Calculations on Na2BaMgPNO8 (P3, No. 143) (+3.6% uniaxial strain along [11-20]) with rev-vdW-DF2 yield a computed smallest direct gap of 4.331 eV.
Calculations on LiBaAs (P-6m2, No. 187) (+1.2% biaxial strain in the (0001) plane) with HSE06 yield a computed smallest direct gap of 1.222 eV.
With PBEsol, we obtain for SnGe3O8 (Cmmm) (on the lattice of SnSi3O8) a computed smallest direct gap of 2.848 eV.
Calculations on In2AlGaO6 (R3, No. 146) (-3% biaxial strain in the (0001) plane, other dimensions held) with HSE06@PBE yield a computed smallest direct gap of 3.937 eV.
Calculations on HfZrGe2O8 (I-4, No. 82) (+2% biaxial strain in the (100) plane) with PBE yield a computed smallest direct gap of 3.817 eV.
With PBE, we obtain for aluminium antimonide (AlSb) (-1.2% biaxial strain in the (111) plane) a computed smallest direct gap of 1.351 eV. Measurements on unstrained AlSb (zincblende, F-43m) find a smallest direct gap of 2.3 eV (295 K, critical point E0, electroreflectance).
With HSEsol, we obtain for willemite-II trisilicon tetranitride a computed smallest direct gap of 5.561 eV. Experimentally, Si3N4 (cubic spinel, Fd-3m) has a band gap of 4.8 eV (powder, soft X-ray absorption and emission spectroscopy).
With revTPSS, we obtain for HfSiO4 (R-3m) a computed smallest direct gap of 1.740 eV.